DFT results

scandium gallium aluminum nitride (Sc$_{2}$GaAl$_{3}$N$_{6}$) (#8) was studied in MACE-MPA-0 (machine-learned potential), where its volume equals 10 Å³/atom.
Co2Ni2Si7Ge (Fmm2) was studied in PET-OMat-S (machine-learned potential), where its volume equals 13 Å³/atom.
NaBaHfBiO6 (F-43m) was studied in CHGNet 0.3.0 (machine-learned potential), where its volume equals 15 Å³/atom.
Within MACE-MPA-0 (machine-learned potential), rock-salt boron phosphide is found to have a volume of 10 Å³/atom. Measurements on BP (F-43m) find a volume of 11.68 Å³/atom (diffraction).